When Ag1 In1 Pd1 Re1 (F-43m) (using the MnPdAgIn cell parameters) is calculated with MACE-MPA-0 (machine-learned potential) (remark: without LO-TO splitting), the top optical phonon is 159 cm-1.

When Al5 N8 Y3 (Cm) is calculated with PBEsol, the mean electron mass is 0.29 m_e.

When K3 S3 Sb1 (R3c) is calculated with PBEsol, the energy of formation is -0.97 eV/atom.

We ran PBEsol on Al1 Ga3 O6 (R3) ([11-20] axis strained uniaxially by +2.4%) and found that its volume is 9.5 Å³/atom.

We ran vdW-DF-C09 on Hf1 N2 Zr1 (P-6m2) ((10-10) in-plane biaxial strain of +2.25%, no out-of-plane cell relaxation) and found that its density of states within about 0.2 eV of the Fermi level is 0.286 states/eV per atom, its energy relative to the unstrained cell is 23.12 meV/atom and its mean in-plane stress, positive in tension is 13.25 GPa.

When Hf1 O4 Si1 (Cmmm) is calculated with vdW-DF-cx, the hole mass (harmonic mean over directions) is 1.628 m_e.

We ran PET-MAD-S 1.6 (machine-learned potential) on N4 Sn1 Zr2 (Imma) and found that its energy of formation is -1.14 eV/atom.

When B2 CuTi (Pm-3m) is calculated with WC, the density of states within about 0.2 eV of the Fermi level is 1.855 states/eV per atom and the mean Fermi velocity is 2.030 10⁵ m/s.

We ran PBE on Mo1 N2 W1 (P-6m2) (ordered, space group P-6m2, 62% unlike pairs) and found that its energy of formation is -0.22 eV/atom.

When HfSiC2 (P63mc) is calculated with PBEsol (remark: without LO-TO splitting), the top optical phonon is 835 cm-1.

We ran PBEsol on N1 V1 (Fm-3m) (P = 10 GPa) and found that its lattice constant a is 4.037 Å, its density is 6.559 g/cm³, its mean distance to the nearest neighbour is 2.018 Å and its mean distance from the V site to its 6 nearest neighbours is 2.018 Å. As measured, N1 V1 (NaCl type, Fm-3m) at ambient pressure has a = 4.134 Å. As measured, N1 V1 (rock-salt (B1), Fm-3m) at ambient pressure has a density of 6.13 g/cm³ (theoretical density from lattice constant).

We ran SevenNet-0 (machine-learned potential) on Bi1 O6 Pb2 Ta1 (P4/mmm) and found that its volume is 15.7 Å³/atom.

When Bi1 Co1 Te1 (P2/m) ([100] axis strained uniaxially by +1.2%) is calculated with PBE, the longest distance from Bi to its first shell of neighbours is 2.668 Å and the mean transverse strain is -0.379 %.

When Co1 Fe1 O8 W2 (P2) ((001) in-plane biaxial strain of +2%) is calculated with PBE, the volume is 11.5 Å³/atom.

When O7 Si2 Sn1 Zn1 (C2) is calculated with rigid-ion Morse (force field), the shear modulus (Hill average) is 80.47 GPa and the Young's modulus (Hill average) is 206.6 GPa.

When Pb2ZrGeN4 (Cm) (-1% biaxial strain in the (100) plane) is calculated with PBEsol, the volume is 16.0 Å³/atom.

When Se2 Te2 W1 Zr1 (P2/m) is calculated with PBEsol, the bulk modulus is 35 GPa.

When Hf1 O4 Ti1 (I-4m2) ((001) in-plane biaxial strain of +2.4%) is calculated with LDA, the energy relative to the unstrained cell is 13.06 meV/atom and the mean in-plane stress, positive in tension is 7.322 GPa.

We ran PBE on Hf1 O5 W1 (Pmn2_1) (remark: doubtful) and found that its hole mass (harmonic mean over directions) is 4.251 m_e.

We ran LDA on rock-salt ScS and found that its volume is 16.5 Å³/atom. Measurements on it find a volume of 17.23 Å³/atom (diffraction).

When Hg5 Se4 Te1 (I-4m2) is calculated with optB88-vdW, the volume is 32.4 Å³/atom.

When Ba2 Se3 Sn2 Te3 (Cm) is calculated with PBEsol, the volume is 33.5 Å³/atom.

We ran LDA on Pb2Si6C7Ge (P3m1) (-3.6% biaxial strain in the (0001) plane) and found that its density of states within about 0.4 eV of the Fermi level is 0.141 states/eV per atom, its energy relative to the unstrained cell is 41.74 meV/atom and its mean in-plane stress, positive in tension is -13.75 GPa.

When Au1 In4 (C2/m) is calculated with MS2, the calculated band gap is 0.00 eV.

We ran PET-OMAD-S (machine-learned potential) on C5 Hf1 Nb2 Ta2 (Imm2) ((001) in-plane biaxial strain of +3%, no out-of-plane cell relaxation) and found that its energy relative to the unstrained cell is 38.28 meV/atom and its mean in-plane stress, positive in tension is 17.23 GPa.

When Al2 In3 Mn4 O14 (P321) is calculated with PBE+U, the energy of formation is -2.09 eV/atom.

We ran r2SCAN on Ge1 Pb4 Sn1 (P3m1) and found that its density of states within about 0.2 eV of the Fermi level is 0.200 states/eV per atom, its shear modulus (Hill average) is 14.51 GPa, its Young's modulus (Hill average) is 38.18 GPa, its elastic constant C11 is 55.28 GPa, its elastic constant C12 is 22.41 GPa and its elastic constant C13 is 24.17 GPa.

We ran r2SCAN on vacancy-ordered double perovskite Cs2PdI6 (remark: without LO-TO splitting) and found that its top optical phonon is 195 cm-1.

When GaAlSb2 (P-4m2) is calculated with RPBE (remark: without LO-TO splitting), the top optical phonon is 310 cm-1.

When Se3 Te2 Zn5 (Imm2) ([001] axis strained uniaxially by +1%) is calculated with r2SCAN, the calculated smallest direct gap is 1.305 eV.

When luzonite-type InGa3As4 is calculated with PBE (remark: doubtful), the shear modulus (Hill average) is 24.86 GPa, the Young's modulus (Hill average) is 65.32 GPa, the elastic constant C11 is 84.52 GPa, the elastic constant C12 is 45.51 GPa, the elastic constant C44 is 29.23 GPa and the Poisson's ratio (Hill average) is 0.314.

We ran HSE03 on In1 O6 Sc1 Zn3 (R3m) (using the Zn3InAlO6 cell parameters) and found that its calculated smallest direct gap is 3.060 eV.